Within GW (G₀W₀@r2SCAN), SrMgTi<sub>2</sub>N<sub>4</sub> (P4mm, tetragonal) is found to have a calculated E<sub>g</sub> (direct) of 2.081 eV. V<sub>3</sub>CrMo (Cmcm, orthorhombic) was studied in PET-OMat-S (machine-learned potential), where its atomic volume equals 13.5 Å^3/atom. NbGa3 (I4/mmm) (+1.6% uniaxial strain along [001], other dimensions held) was studied in DFT-PBEsol (remark: without LO-TO splitting), where its maximum zone-center phonon frequency (no LO-TO splitting) equals 249 1/cm. Ga<sub>4</sub>Se<sub>3</sub>S<sub>2</sub> (C2/m, monoclinic) was studied in MACE-MPA-0 (machine-learned potential), where its formation energy per atom equals -0.45 eV/atom. Within PET-OMat-S (machine-learned potential), PtAl<sub>4</sub>Sn (P4/mmm, tetragonal) is found to have an atomic volume of 20.2 Å^3/atom. Within DFT (r2SCAN), Be4ZnSe5 (I-4m2) is found to have a lowest ω<sub>opt</sub>(Γ) (< 0 if imaginary) of 71.11 1/cm, a mean electronic dielectric constant ε<sub>∞</sub> of 5.732, a long-wavelength refractive index n<sub>∞</sub> averaged over polarisation directions of 2.394 and a birefringence Δn (n<sub>e</sub> − n<sub>o</sub>) of 0.013. CaHfIrAl (F-43m, cubic) was studied in PET-OMat-S (machine-learned potential), where its Hill shear modulus equals 45.81 GPa, its VRH Young's modulus equals 121.7 GPa, its C11 equals 173.7 GPa, its C12 equals 90.43 GPa, its C44 equals 48.81 GPa and its Poisson's ratio from the Hill-averaged bulk and shear moduli equals 0.328. Within DFT-PBEsol, MnIn<sub>2</sub> (P4/mmm, tetragonal) is found to have a magnetic moment of 0.69 μB/atom. Sn<sub>2</sub>Pb<sub>2</sub>S<sub>2</sub>TeSe (Pm, monoclinic) (uniaxial strain ∥ [100]: +2.4%, transverse dimensions constant) was studied in r2SCAN+rVV10, where its lowest ω<sub>opt</sub>(Γ) (< 0 if imaginary) equals 26.09 1/cm. Within DFT-PBEsol, defect stannite ZnIn<sub>2</sub>Se<sub>4</sub> (remark: doubtful) is found to have a mean electronic dielectric constant ε<sub>∞</sub> of 8.283 and a long-wavelength refractive index n<sub>∞</sub> averaged over polarisation directions of 2.878. When ZnIn2Se4 (I-4) is measured, the electronic permittivity is 6.84 (film, nanostructure, transmittance and reflectance). Within DFT (r2SCAN), Y3CuGa2Al3 (P-62m) is found to have a formation energy per atom of -0.68 eV/atom. InGa<sub>2</sub>Al<sub>3</sub>N<sub>6</sub> (P3m1, trigonal) was studied in hybrid DFT (HSE06), where its calculated band gap equals 2.59 eV. Within hybrid DFT (HSE06), Zn<sub>2</sub>AlNO<sub>2</sub> (Cmc2<sub>1</sub>, orthorhombic) is found to have a calculated band gap of 3.31 eV. Ba3MoO6 (R-3) was studied in hybrid DFT (HSE06), where its calculated band gap equals 3.84 eV. Hf<sub>3</sub>S<sub>4</sub>Te<sub>2</sub> (P-3m1, trigonal) was studied in DFT (LDA), where its formation energy per atom equals -1.40 eV/atom. Mg2Cd2TeS3 (Pm) was studied in DFT (r2SCAN), where its mean electronic dielectric constant ε<sub>∞</sub> equals 4.910 and its long-wavelength refractive index n<sub>∞</sub> averaged over polarisation directions equals 2.216.